DFT results

Ga2TeS (space group R3m) | PET-MAD-S 1.6 (machine-learned potential) (remark: doubtful: it relaxed to a cell whose proportions differ from the given one's by over 8%; without LO-TO splitting) | top optical phonon 236 cm-1
Zn2SSe (space group P-4m2), at 1.5 GPa | r2SCAN (remark: without LO-TO splitting) | top optical phonon 326 cm-1
In2GaAl2Sb5 (space group R3m) | PBEsol (remark: without LO-TO splitting) | top optical phonon 314 cm-1
In2Ga3AlAs6 (space group Pmm2) | r2SCAN (remark: without LO-TO splitting) | top optical phonon 364 cm-1
HfZrBr8 (space group P2) | MACE-MPA-0+D3(BJ) (machine-learned potential) (remark: without LO-TO splitting) | top optical phonon 284 cm-1
CdTe, -1.6% uniaxial strain along [110] | PBEsol (remark: without LO-TO splitting) | top optical phonon 144 cm-1; vs experimental value: unstrained CdTe (F-43m): highest zone-centre phonon = 141 cm⁻¹ (Raman scattering)
Y2ZnGeO6 (space group R3) | r2SCAN (remark: without LO-TO splitting) | top optical phonon 691 cm-1
AgNCO (space group P21/m), -3% uniaxial strain along [100] | rVV10 (remark: without LO-TO splitting) | top optical phonon 2161 cm-1; vs experimental value: unstrained AgNCO (P21/m): highest zone-centre phonon = 2152 cm⁻¹ (powder, FT-IR absorption)
Sc2Co2MnRuGe4 (space group C222) | r2SCAN (remark: not the ground state; without LO-TO splitting) | top optical phonon 326 cm-1
LuO2 (space group C2/m) | PBEsol (remark: without LO-TO splitting) | top optical phonon 894 cm-1
VGeSb (space group I4mm), on the lattice of VGeAs | HSEsol (remark: without LO-TO splitting) | top optical phonon 329 cm-1
B2 LaIn | PBEsol (remark: without LO-TO splitting) | top optical phonon 104 cm-1
FePdCu2 (space group P4mm) | PBEsol (remark: without LO-TO splitting) | top optical phonon 267 cm-1
OsGa (space group Pm-3m) | r2SCAN (remark: without LO-TO splitting) | top optical phonon 208 cm-1
Sr2CuGa3 (space group Pmm2) | PBEsol (remark: without LO-TO splitting) | top optical phonon 214 cm-1
ScY2N3 (space group Immm) | r2SCAN (remark: without LO-TO splitting) | top optical phonon 537 cm-1
Pb2Zn2S3Se (space group R-3m) | PBEsol (remark: without LO-TO splitting) | top optical phonon 259 cm-1
gamma-TaNO | HSE06 (remark: without LO-TO splitting) | top optical phonon 979 cm-1; vs experimental value: TaNO (P21/c): highest zone-centre phonon = 835 cm⁻¹ (powder, Raman at ambient conditions)
Li4HfS4 (space group I-42m) | optB88-vdW (remark: without LO-TO splitting) | top optical phonon 449 cm-1
Sn3Si5GeC3 (space group Cm), +3% biaxial strain in the (001) plane, other dimensions held | PET-OMAD-S (machine-learned potential) (remark: without LO-TO splitting) | top optical phonon 690 cm-1
InGa5TlSb7 (space group R3m) | PET-OMat-S+D3(BJ) (machine-learned potential) (remark: without LO-TO splitting) | top optical phonon 219 cm-1
WC-type TaC (space group P-6m2) | HSE06 (remark: without LO-TO splitting) | top optical phonon 512 cm-1
L12 FePt3 (space group Pm-3m), +0.8% biaxial strain in the (001) plane | MEAM (force field) (remark: not the ground state; without LO-TO splitting) | top optical phonon 213 cm-1
LiIrTe2 (space group R-3m) | MACE-MPA-0 (machine-learned potential) (remark: without LO-TO splitting) | top optical phonon 159 cm-1
GaAlNP (space group P3m1), -0.75% uniaxial strain along [11-20] | PBEsol (remark: without LO-TO splitting) | top optical phonon 703 cm-1
HgCdSe2 (space group Pmc21) | r2SCAN (remark: without LO-TO splitting) | top optical phonon 186 cm-1
TiCuZnIn (space group Pmmm) | PET-OMAD-S (machine-learned potential) (remark: without LO-TO splitting) | top optical phonon 271 cm-1
Ba2SeH2 (space group I4/mmm), +0.5% biaxial strain in the (100) plane | HSE06 (remark: without LO-TO splitting) | top optical phonon 849 cm-1
In7As2Sb5 (space group R3m), +1.5% uniaxial strain along [11-20], other dimensions held | r2SCAN (remark: without LO-TO splitting) | top optical phonon 205 cm-1
W3Zn2CdMg6 (space group Fmmm) | PBEsol (remark: without LO-TO splitting) | top optical phonon 347 cm-1
GaAl3AsSb3 (space group R3m) | PBEsol (remark: without LO-TO splitting) | top optical phonon 351 cm-1
SnPb3C2Ge2 (space group Pmm2) | r2SCAN (remark: without LO-TO splitting) | top optical phonon 462 cm-1